DFT results

1. InNbO3 (R3m): WC calculated minimum vertical band gap 0.659 eV
2. Cu3GaS4 (I-42m): HSE06 average DOS within approximately ±0.2 eV of the Fermi level 0.567 states/eV per atom
3. ilmenite zinc tin trioxide, +1.2% uniaxial strain parallel to [0001]: WC calculated energy band gap 1.21 eV [expt.: unstrained ZnSnO3 (R-3): optical gap = 3.7 eV (at an unstated temperature, by optical absorption)]
4. HgGa4As4Te (R3m): PET-OMat-S (machine-learned potential) isotropic shear modulus μ (Hill approximation) 26.62 GPa, VRH Young's modulus 68.25 GPa, single-crystal elastic constant C11 91.46 GPa, single-crystal elastic constant C12 30.03 GPa, single-crystal elastic constant C13 29.11 GPa, single-crystal elastic constant C33 112.1 GPa
5. VIr2Rh intermetallic (P4/mmm), (110)-plane biaxial strain: +2%, cell clamped out of plane: BEEF-vdW (remark: without LO-TO splitting) top zone-centre optical mode 194 cm-1
6. boron nitride (F-43m), strained +4.5% in shear between [110] and [001]: PBEsol calculated minimum vertical band gap 7.903 eV [expt.: BN (hexagonal (h-BN), P63/mmc): smallest direct gap = 6.45 eV (film, doped, 300 K, photocurrent excitation spectroscopy)]
7. gallium monoselenide (C2/m): r2SCAN+D3(BJ) V/N 25.1 Å^3/atom [expt.: GaSe (P63/mmc): volume = 24.24 Å³/atom (diffraction)]
8. CdHgSSe (R3m): HLE16 harmonic average of the effective mass of holes over crystal directions 0.328 m_e
9. LaNi2Si (lanthanum nickel silicide) (Pmmn): PET-OMat-S (machine-learned potential) formation enthalpy -0.66 eV per atom
10. C2GeSi3 (Cm): r²SCAN V/N 14.0 Å^3/atom
11. CdRu2Al3 (P4/mmm): HSE06 calculated energy band gap 0.00 eV
12. Cs2O6SnTe (R3): HSE06 calculated energy band gap 4.16 eV